DFT results

SrLaAlGeO6 [#146] / SCAN / ΔEf: -3.1 eV per atom
ScGa3O6 [#146] / PBE0 / optical permittivity ε_opt: 3.92 / lowest optical phonon frequency ω_opt(Γ): 165 cm-1 / highest zone-centre vibrational frequency including the LO shift: 728 cm-1
CsY18N18 [P4/mmm] / r2SCAN+rVV10 / mass density: 5.27 g/cm³ / energy relative to competing phases: 88 meV/atom / cohesive energy (E_coh): 6.36 eV per atom / Fermi-level density of states: 0.08 per eV per atom
BaSc2TiReRuGe [P4/nmm] / r²SCAN / net spin moment: 0.0 μ_B/atom
white P [#2] / HSE / calculated band gap: 3.8 eV; vs observed: band gap 1.9 eV (fibrous red phosphorus)
Ba3Cu4P2 [#164], (01-13) slab / r²SCAN / r2SCAN molecular adsorption energy of NH3: -0.71 eV
Cd3Ga3SbSi2O14 [P321] / GGA-PBEsol / net spin moment: 0.0 μ_B/atom
Zr5CN4 [#166], pH: 1 / a Pourbaix diagram (r2SCAN, with tabulated energies of ions and oxides) / Pourbaix decomposition energy at pH 1 and 0.3 V: 2.14 eV per atom / proportion of atoms other than O and H forming aqueous or gaseous species at 0.3 V and pH 1: 50 % / V(O-containing solid products)/V(parent) at pH 1, E = 0.3 V: 1.4
Y5W2O12 [#12] / r2SCAN+U / calculated direct band gap: 1.35 eV
Cs2Co3Sb3 [#193] / r2SCAN+rVV10 / shear elastic modulus: 17 GPa / Young's modulus E: 45 GPa
Zn2Be3Si5N10 [#7], (010) slab / r²SCAN / surface energy γ: 2.4 J m-2
Sc8RuPd5CuAu [#129] / r²SCAN / shear elastic modulus: 44 GPa / Young's modulus E: 118 GPa
Lu6WO12 [R-3] / HSE / cell volume per atom: 13 Å³ per atom
InAl2Sb3 [Cmc21] / r2SCAN+rVV10 / mass density: 4.80 g/cm³ / energy relative to competing phases: 7 meV/atom / cohesive energy (E_coh): 3.31 eV per atom
Ge23WN32 [R-3m] / r²SCAN / shear elastic modulus: 160 GPa / Young's modulus E: 394 GPa
ordered Ge0.125Si0.875 [#166] / HSE / calculated direct band gap: 1.08 eV / bandgap calculated with spin–orbit coupling (SOC): 1.05 eV / mass density: 2.73 g/cm³ / energy relative to competing phases: 6 meV/atom